Crystal  Space group  System  Theory  Volume per atom [Å³/atom]  experiment
Ba₄SnGe₃O₁₂  P1, triclinic  +1% (001) biaxial strain  HSE06 hybrid DFT  17.7  -
Lu₈AsP₃Sb₄  I4/mmm, tetragonal  -  PET-OMat-S (machine-learned potential)  25.1  -
V3Hf3GeSi2  P-62m  -  r2SCAN meta-GGA  16.7  -
Zr3PdNi3Bi4  Pm  -  PET-OMat-S (machine-learned potential)  21.5  -
Ti₂CrIr₂CuGa₂  Fmm2, orthorhombic  -  GGA-PBEsol  13.6  -
MgCdZn₄Se₆  P3m1, trigonal  uniaxial strain ∥ [1-100]: -0.75%  HSE06 hybrid DFT  24.5  -
ZnIn₂GeAs₄  I-42m, tetragonal  -  PET-OMat-S (machine-learned potential)  26.6  -
NCl  P-1  -  r2SCAN+rVV10  22.4  -
BAl₃P₄  Amm2, orthorhombic  -  HSE06 hybrid DFT  18.1  -
MgAl2Se2Te2  C2  -  SCAN  29.0  -
Mn2AlB2 MAB phase  Cmmm  +2% uniaxial strain along [001]  HSE06 hybrid DFT  8.9  unstrained Mn2AlB2 (Cmmm): volume 9.35 Å³/atom (diffraction)
CaCoNiSi₂  P4₂/mmc, tetragonal  -  GGA-PBEsol  14.7  -